Crystal  Space group  Case  Functional  Remark  Result  measured
HfNiGeSi  No. 6  at the lattice parameters of TiNiGeSi  DFT (PBE)  -  DOS within ~0.2 eV of E_F 0.498 states/eV per atom  -
rhombohedral BaTiO3  R3m  +1.6% uniaxial strain along [0001], other dimensions held  rigid-ion Morse (force field)  doubtful  E(ε) − E(0) 3.313 meV atom⁻¹; σ (uniaxial, tension positive) 5.139 GPa  -
Na2AgBi3S6  No. 12  (001) biaxial strain, ε = +1%  DFT (PBE)  doubtful  reciprocal of the direction-averaged inverse hole effective mass 0.513 mₑ  -
Fe  No. 139  (100) biaxial strain, ε = -2%  PET-OMat-S (machine-learned potential)  -  average volume per atom 10.0 Å³/atom  unstrained Fe (Im-3m): volume = 11.70 Å³/atom (8 K, diffraction)
SrCu2O3  No. 65  (010) biaxial strain, ε = -3.6%  r2SCAN+D3(BJ)  -  calculated bandgap energy 0.00 eV  -
NbTa5IrPt  Pmm2  -  revPBE  -  DOS within ~0.2 eV of E_F 0.728 states/eV per atom  -
LaYV2O8  No. 119  -  DFT (PBEsol)  -  a 7.272 Å; unit-cell parameter c 6.370 Å; crystallographic density D_x 4.513 g/cm3; mean nearest-neighbour distance 1.823 Å  -
Ruddlesden–Popper Li2La2Ti3O10  -  (110) biaxial strain, ε = +2%  DFT (PBEsol)  -  out-of-plane strain ε_⊥ for the (110) orientation -1.232 %  -
Ba2TiTaO6  No. 123  (100) biaxial strain, ε = +2.4%  DFT (PBEsol)  -  DOS within ~0.2 eV of E_F 0.236 states/eV per atom; E(ε) − E(0) 15.97 meV atom⁻¹; average in-plane stress (σ_xx + σ_yy)/2 (tensile > 0) 7.872 GPa  -
Cu4Al3  No. 12  (001) biaxial strain, ε = -1%  PET-OMat-S (machine-learned potential)  -  average volume per atom 13.1 Å³/atom  -
HfSiC2  No. 156  -  r2SCAN meta-GGA  -  calculated bandgap energy 1.40 eV  -
ordered Ge0.75Si0.25  No. 115  (100) biaxial strain, ε = -1%  DFT (PBEsol)  -  average volume per atom 21.8 Å³/atom  -
Ti5Se4  I4/m  -1.5% biaxial strain in the (001) plane  r2SCAN meta-GGA  -  out-of-plane strain ε_⊥ for the (001) orientation 0.915 %  -
GeSe  -  two-dimensional crystal  DFT (PBEsol)  without LO-TO splitting  highest phonon wavenumber at q = 0 (without LO–TO splitting) 239 cm^-1  -
LiSrLaHf3O9  No. 156  -  DFT (PBEsol)  doubtful: it includes the strain energy of another functional's geometry  heat of formation -3.42 eV per atom  -
TaSnSe4  -  two-dimensional crystal, uniaxial strain of -3% parallel to the shortest primitive vector  CHGNet 0.3.0 (machine-learned potential)  -  E(ε) − E(0) 2.265 meV atom⁻¹; uniaxial stress (tension positive) -0.565 N/m  -